DFT results

Zr3N4 (space group Pnma) by HSE06 -> computed smallest direct band-gap energy Eg,dir 1.98 eV, computed Eg (with SOC) 1.98 eV; vs measured: band gap 1.8 eV (optical absorption); Zr3N4 (cubic (c-Zr3N4), I-43d): band gap 1.6 eV
RaAlF₅ (space group P2₁2₁2₁) by HSE06 -> computed smallest direct band-gap energy Eg,dir 9.43 eV, computed Eg (with SOC) 9.30 eV